First-principles data

[HSE06] KFeF₆ in No. 148: net magnetic moment μ = 0.38 Bohr magnetons per atom
[LDA] ZnNi₅ in No. 191: net magnetic moment μ = 0.02 Bohr magnetons per atom
[rVV10] Fe₂Sb₃ in No. 167: net magnetic moment μ = 0.26 Bohr magnetons per atom
[optPBE-vdW] CaCo₂P₂ in No. 139: net magnetic moment μ = 0.23 Bohr magnetons per atom
[r²SCAN] PbFe₂F₆ in No. 162: net magnetic moment μ = 0.89 Bohr magnetons per atom
[BLYP] Fe₆Cu₃PdNi₂ in No. 123: net magnetic moment μ = 1.46 Bohr magnetons per atom
[r²SCAN] KMnVF6 in P312, -1% biaxial strain in the (0001) plane: net magnetic moment μ = 0.78 Bohr magnetons per atom
[PBEsol] CrZn₃ in No. 139, (110)-layered antiferromagnetic order: net magnetic moment μ = 0.00 Bohr magnetons per atom
[optB88-vdW] V₂CoNiSi₂ in No. 115, biaxially strained by -1% in the (001) plane (remark: doubtful): net magnetic moment μ = 0.10 Bohr magnetons per atom
[r²SCAN] Sr2CrNbO6 in Fm-3m, spins alternating (001) planes: net magnetic moment μ = 0.00 Bohr magnetons per atom
[HSE06] Li2MnZrSe4 in P2/m, spins alternating (001) planes: net magnetic moment μ = 0.00 Bohr magnetons per atom
[PBEsol] K₃MnCl₅ in No. 140, (101)-layered antiferromagnetic order: net magnetic moment μ = 0.00 Bohr magnetons per atom
[PBE] Sc₅MnBi₃ in No. 193: net magnetic moment μ = 0.05 Bohr magnetons per atom
[mBJ] NaMoTl₂F₆ in No. 225: net magnetic moment μ = 0.30 Bohr magnetons per atom
[PBEsol] chromium diarsenide in No. 34, under an applied pressure of 10 GPa: net magnetic moment μ = 0.00 Bohr magnetons per atom
[r2SCAN+rVV10] TiCoPtAl in No. 216: net magnetic moment μ = 0.50 Bohr magnetons per atom
[LDA] CoCuAg in No. 107, under an applied pressure of 8 GPa: net magnetic moment μ = 0.52 Bohr magnetons per atom
[PBEsol] plutonium monoantimonide in No. 225: net magnetic moment μ = 2.50 Bohr magnetons per atom [expt.: saturation moment per atom 0.34 μB (single crystal, 5 K, SQUID magnetization)]
[HSE12] Fe₂Pt₅Zn in No. 139, (100)-layered antiferromagnetic order: net magnetic moment μ = 0.00 Bohr magnetons per atom
[PBEsol] Mg2Sc3MnS8 in R-3m, at 2 GPa: net magnetic moment μ = 0.29 Bohr magnetons per atom
[PBEsol+SOC] CoRu₅Sn₆ in No. 12 (remark: doubtful): net magnetic moment μ = 0.19 Bohr magnetons per atom
[AM05] Y₂PdMn₃Ga₄ in No. 115: net magnetic moment μ = 0.99 Bohr magnetons per atom
[HSE06] Cu2Co3PtAl2 in Pmmm, on the lattice of Ir2Co3PtAl2: net magnetic moment μ = 0.72 Bohr magnetons per atom
[HSE06] FeGaO4 in I41md, +1.6% biaxial strain in the (001) plane: net magnetic moment μ = 0.00 Bohr magnetons per atom
[HSE06] Co3Pt4Cu5 in P3m1: net magnetic moment μ = 0.52 Bohr magnetons per atom
[LDA] Mn₇CuO₈ in No. 123, lattice parameters set to Mg₇CuO₈ values: net magnetic moment μ = 1.89 Bohr magnetons per atom
[PBEsol] D019 Fe3Ga in P63/mmc: net magnetic moment μ = 1.60 Bohr magnetons per atom
[WC] Rh₃Pt₂Ni in No. 156 (remark: not the ground state): net magnetic moment μ = 0.31 Bohr magnetons per atom
[vdW-DF] SrPtMnGe₂ in No. 119: net magnetic moment μ = 0.62 Bohr magnetons per atom
[vdW-DF-cx] Co₂Ni₃ in No. 139, lattice parameters set to Rh₂Ni₃ values: net magnetic moment μ = 1.10 Bohr magnetons per atom
[HISS] Gd₄BiSbN₄ in No. 123, lattice parameters set to Gd₄BiSbO₄ values: net magnetic moment μ = 2.47 Bohr magnetons per atom
[MS0] C₄H₁₂Br₄CuN₂ in No. 15, under an applied pressure of 3 GPa: net magnetic moment μ = 0.04 Bohr magnetons per atom